Simulation summary

Q: What does LDA give for ScMnFe2C [P4/mmm] (remark: doubtful)?
A: The volume is 10.6 Å³/atom.

Q: What does LDA give for Pd2CrTe4 [C2/m] (spins parallel)?
A: The volume is 21.6 Å³/atom.

Task: estimate the r2SCAN result for AsB2In8PSb8 [C222].
Answer: volume 29.8 Å³/atom

Q: What does PBEsol give for BaPbAl4S8 [P422] (+3% biaxial strain in the (100) plane)?
A: The volume is 24.6 Å³/atom.

Task: estimate the MACE-MPA-0 (machine-learned potential) result for Mo2RhNi [Pmmn] (+2.25% biaxial strain in the (001) plane).
Answer: volume 14.5 Å³/atom

Q: What does r2SCAN give for Pb2S4Se3Zn5 [R3m]?
A: The volume is 24.5 Å³/atom.

Task: estimate the r2SCAN result for GaInN4Sc2 [Pm].
Answer: volume 14.0 Å³/atom

Q: What does r2SCAN+SOC give for RhTa [Pmma]?
A: The volume is 15.6 Å³/atom.

As measured, unstrained YN (Fm-3m) has a volume of 14.65 Å³/atom (diffraction).
Q: What does revM06 give for rock-salt YN [Fm-3m] (+0.8% biaxial strain in the (110) plane)?
A: The volume is 14.9 Å³/atom.

Q: What does rev-vdW-DF2 give for GeSc4Se7 [P-3m1] (+0.75% [11-20] uniaxial strain)?
A: The volume is 23.9 Å³/atom.

Q: What does r2SCAN give for AgAl3CuY3Zn [P-6]?
A: The volume is 20.1 Å³/atom.

Q: What does r2SCAN-L give for Ti3NbAl2 [P4/mmm]?
A: The volume is 16.5 Å³/atom.

Task: estimate the r2SCAN result for Cs3RbOBr2 [Immm].
Answer: volume 41.4 Å³/atom

Q: What does SOGGA give for Cd4Zn2S3Te3 [P3m1]?
A: The volume is 26.9 Å³/atom.

In the lab, In3Ni2 (P-3m1) shows a volume of 17.65 Å³/atom (diffraction).
Task: estimate the CHGNet 0.3.0 (machine-learned potential) result for In3Ni2 [P-3m1].
Answer: volume 18.1 Å³/atom

Q: What does r2SCAN give for Ca2O4Ti [P4122] (+0.5% [001] uniaxial strain)?
A: The volume is 13.6 Å³/atom.